Computed values

Task: estimate the r2SCAN+rVV10 result for Te substituting for Br in matlockite-type BaFBr (P4/nmm) (12.5% Te).
Answer: calculated largest Eg near the Fermi energy 3.743 eV and calculated HOMO-LUMO energy gap ΔEHL 0.000 eV
Experiment gives undoped BaFBr (P4/nmm) an optical gap of 7.6 eV (excitation spectrum threshold).

Task: estimate the DFT-PBEsol result for the (100) orthorhombic HfTiN surface (Pmn21, No. 31) (6.2 Å film).
Answer: electron work function 3.26 eV

Q: What does PBE+D3(BJ) give for a two-dimensional structure of monoclinic molybdenum sulfide selenide (C2/m, No. 12) (1 layer)?
A: The cleaving energy is 0.53 J m⁻².

Task: estimate the PBE+D3(BJ) result for a sheet of SbGaSe2Te (R3m) (2 layers).
Answer: cleaving energy 0.49 J m⁻²